DFT results

ordered Zn0.75Hg0.25Se [Cm, #8] was studied in AM05+U, where its electron effective mass equals 0.07 m_0.
Within LDA, WScN3 [Ama2, #40] (remark: doubtful: it includes the strain energy of another functional's geometry) is found to have a formation energy from the elements of -1.2 eV per atom.
NiV5 [P2/m, #10] was studied in PET-OMat-S (machine-learned potential), where its bulk modulus B0 equals 182 GPa.
Within r²SCAN+rVV10+SOC, 3R-MoTe2 [R3m, #160] is found to have an atomic volume of 26 Å³ per atom. In the lab, MoTe2 (P63/mmc) shows a volume of 24.96 Å³/atom (diffraction).
Within LDA, HgCaAsCl [R-3m, #166] is found to have a Hill shear modulus of 19.80 GPa, a polycrystalline Young's modulus (Hill) of 53.63 GPa, an elastic constant C11 of 100.6 GPa, an elastic constant C12 of 55.81 GPa, an elastic constant C13 of 43.11 GPa and an elastic constant C33 of 77.09 GPa.
V2InLuO8 [I-4, #82] was studied in optB86b-vdW (remark: doubtful), where its electron effective mass equals 1.45 m_0.
ordered Zn0.4Cd0.6S0.6Te0.4 [R3m, #160] was studied in PBEsol, where its atomic volume equals 26 Å³ per atom.
Within r2SCAN, Co2TaTiSi2 [Amm2, #38] (under biaxial strain of -2.4% in the (010) plane) is found to have a density of states within about 0.2 eV of the Fermi energy of 0.704 states/eV per atom, a strain-induced change in total energy of 5.892 meV/atom and a direction-averaged in-plane stress σip (positive for tension) of -3.002 GPa.